Calculated properties

At the r²SCAN+U level, NiSe3O9 [Cc, monoclinic] shows a volume of 14.3 Å³/atom.

At the r2SCAN level, Ba8Ag2AuN [P2/m, monoclinic] shows a volume of 45.1 Å³/atom.

At the r2SCAN level, BaTe3O7 [P21/c, monoclinic] shows a volume of 16.6 Å³/atom. Experimentally, BaTe3O7 (P21/c) has a volume of 16.41 Å³/atom (293 K, diffraction).

At the r²SCAN+rVV10 level, C8H6Cl2LiN2O5 [P-1, triclinic] shows a volume of 11.6 Å³/atom. Measurements on C8H6Cl2LiN2O5 (P-1) find a volume of 12.07 Å³/atom (120 K, diffraction).

At the r2SCAN level, CoNiCuSi [F-43m, cubic] shows a volume of 10.8 Å³/atom.

According to r2SCAN, CoZn [P4/nmm, tetragonal] has a volume of 12.2 Å³/atom.

According to r2SCAN, Sc4NiPt3 [Pmmm] has a volume of 17.2 Å³/atom.

At the r²SCAN+U+rVV10 level, RbPuTiBr6 [Cc] shows a volume of 36.5 Å³/atom.

At the r2SCAN level, CuAl3As2Se2 [P-4m2, tetragonal] shows a volume of 22.2 Å³/atom.

At the r²SCAN+rVV10 level, K3AuS2 [R-3c, rhombohedral] shows a volume of 30.8 Å³/atom.

According to r2SCAN, MgTcF6 [P-31c, trigonal] has a volume of 12.4 Å³/atom.

At the r²SCAN+rVV10 level, ordered HgTe0.25Se0.5S0.25 [I-42m, tetragonal] shows a volume of 29.4 Å³/atom.